- Cu1 Ge3 Ni1 O8 (space group Cm, No. 8), ε_biax = -1.5% in the (100) plane: DFT-HSE06 highest spin moment of any atom 1.737 Bohr magnetons, mean in-plane stress (negative in compression) -7.077 GPa
- Li1 O1 (space group P42/mnm, No. 136), 6 GPa: DFT (LDA) (remark: without LO-TO splitting) highest Γ-point phonon frequency 909 cm^-1; vs expt.: Li1 O1 (P63/mmc) at ambient pressure: highest zone-centre phonon 788 cm⁻¹ (powder, Raman)
- Co1 K1 S2 (space group R3m, No. 160): PET-OMat-S (machine-learned potential) atomic volume 19 A^3/atom
- Cr4 Zn1 (space group I4/m, No. 87): DFT-PBEsol C33 387.2 GPa, C44 83.50 GPa, ν_VRH 0.342, isotropic aggregate V_P 6.649 km/s, polycrystalline shear wave velocity 3.261 km/s, elastic Debye temperature θ_D 482.1 K
- Ni2Ga2Sn (space group P-3m1): HSE03 (remark: without LO-TO splitting) highest Γ-point phonon frequency 257 cm^-1
- Ag3 Cl4 Cs2 I2 Li1 (space group P1, No. 1): DFT-HSE06 (remark: doubtful: it includes the strain energy of another functional's geometry) excess enthalpy over a mechanical mixture of P21/m CsLi2Cl2I and P21/m CsAg2Cl2I -0.899 meV/atom
- ordered Hf0.5Ti0.5Al3 (space group P-6m2, No. 187): PET-OMat-S (machine-learned potential) lowest ω_opt(Γ) (< 0 if imaginary) 66.58 cm^-1
- Br2 I1 K1 (space group P63/mmc, No. 194): DFT-r2SCAN static dielectric constant ε_0 6
- Be2 Cl5 Cs1 (space group C2, No. 5): DFT-r2SCAN (remark: doubtful) directional harmonic mean hole mass ⟨1/m_h*⟩⁻¹ 2.259 mₑ
- Au1 Ti5 (space group Cmmm, No. 65): DFT-PBEsol DOS within ~0.2 eV of E_F 1.496 states/eV per atom, G_VRH 29.84 GPa, Young's modulus (Voigt–Reuss–Hill average) 83.34 GPa, ν_VRH 0.397, isotropic aggregate V_P 4.874 km/s, polycrystalline shear wave velocity 2.016 km/s
- Ga5 N6 Sc1 (space group Cm, No. 8): DFT-PBEsol static dielectric constant ε_0 11
- anatase HfO2, -2% [001] uniaxial strain: DFT-PBEsol strain-induced change in total energy 2.679 meV/atom, axial stress under uniaxial loading (tensile positive) -2.937 GPa
- zinc-blende Si0.5Ge0.5 (space group F-43m, No. 216), +1.5% [110] uniaxial strain: WC (remark: without LO-TO splitting) highest Γ-point phonon frequency 409 cm^-1; vs expt.: Si0.5Ge0.5 (diamond-type random alloy, Fd-3m): highest zone-centre phonon 490 cm⁻¹ (film, 300 K, Raman scattering)
- NbCo2Cu (space group Fm-3m), +1.5% biaxial strain in the (001) plane: PET-OMAD-S (machine-learned potential) strain-induced change in total energy 1.081 meV/atom, mean in-plane stress (negative in compression) 1.357 GPa
- Al5 As2 In1 N4 (space group R3, No. 146), ε_biax = +2.4% in the (0001) plane: DFT-r2SCAN cell length a 6.161 Å, lattice parameter c 17.88 Å, crystal density 3.862 g/cc, average nearest-neighbor distance 2.008 Å, d_min(N–first shell) 1.853 Å, d_max from N to its first coordination shell 1.964 Å
- Zn8SeTe7 (space group P3m1), -1% biaxial strain in the (10-10) plane: DFT-PBEsol atomic volume 27 A^3/atom
- Ag1 Au1 Br6 (space group R-3, No. 148): DFT-PBEsol bulk modulus 15 GPa
- Al7P3Bi2Sb2 (space group R3m): DFT-PBEsol E_f -0.2 eV per atom
- Al1 Ga2 N3 (space group Imm2, No. 44), ε_biax = -1% in the (001) plane: DFT-PBEsol theoretical smallest valence-to-conduction band gap at the same k-point 2.473 eV; vs expt.: Al1 Ga2 N3 (alloy, P63mc): band gap 4.09 eV (film, photoluminescence peak)
- Cd2Hg2ZnTe5 (space group Imm2): DFT (LDA) atomic volume 31 A^3/atom
- Li1 Pb1 Rh1 Ti1 (space group F-43m, No. 216), 10 GPa: PBEsol+DMFT highest long-lived on-site d-electron moment in the paramagnetic (PM) phase 0.054 Bohr magnetons, largest equal-time local magnetic moment of any d shell 1.635 Bohr magnetons
- Hg1 In4 Sb4 Se1 (space group R3m, No. 160): DFT-PBEsol atomic volume 34 A^3/atom
- Al1 Hf1 Zr6 (space group P-6m2, No. 187), at the lattice parameters of Ti6HfAl: DFT-r2SCAN lowest ω_opt(Γ) (< 0 if imaginary) 41.72 cm^-1
- Hf1 S6 Ti1 Zr1 (space group P3m1, No. 156), -1.5% [11-20] uniaxial strain: HISS theoretical band gap E_g 1.5 eV
- Sr2CaSnTe2Se2 (space group P2/m), +1.2% shear strain between [001] and [010]: DFT-r2SCAN theoretical smallest valence-to-conduction band gap at the same k-point 2.034 eV
- cubic perovskite BaTiO3: DFT-PBEsol theoretical band gap E_g 1.8 eV; vs expt.: band gap 3.41 eV (thermal gap from high-temperature equilibrium conductivity (above 600 C), conductivity minimum vs PO2)
- InAl5P3N3 (space group P3m1): DFT-PBEsol (remark: without LO-TO splitting) highest Γ-point phonon frequency 707 cm^-1
- Be1 Cd2 S4 Zn1 (space group R3m, No. 160), -2.4% [11-20] uniaxial strain: DFT-HSE06 theoretical smallest valence-to-conduction band gap at the same k-point 2.486 eV
- Co5 Li1 (space group P4/mmm, No. 123): PBEsol+SOC total magnetic moment per atom 1.3 Bohr magnetons per atom
- NbFeAs (space group F-43m): DFT-HSE06 theoretical smallest valence-to-conduction band gap at the same k-point 2.291 eV
- PdAgO2 (space group R-3m): DFT-HSE06 DOS within ~0.2 eV of E_F 0.584 states/eV per atom, mean Fermi speed 2.936 10⁵ m/s
- Al2PAs (space group Pmc21), at 6 GPa: DD-RSH-CAM theoretical smallest valence-to-conduction band gap at the same k-point 2.512 eV